First-principles data

CrTa7 (Pmmm) by DFT (r2SCAN) → density 15.84 g/cm³, mean distance to the nearest neighbour 2.749 Å, lattice constant a 3.251 Å, lattice constant b 4.647 Å, lattice constant c 9.152 Å, mean distance from the Cr site to its 8 nearest neighbours 2.741 Å
Rh2O3(II)-type Ga2O3 by MACE-MPA-0 (machine-learned potential) → volume 9.7 Å³/atom; vs measured: Ga2O3 (C2/m): volume 10.44 Å³/atom (273 K, diffraction)
W3Nb2 (R-3m) by DFT (r2SCAN) → density of states within about 0.2 eV of the Fermi level 0.490 states/eV per atom
GaInHf4 (Cmmm), uniaxial [010] strain of +2.4% by SCAN+rVV10 → density of states within about 0.2 eV of the Fermi level 0.373 states/eV per atom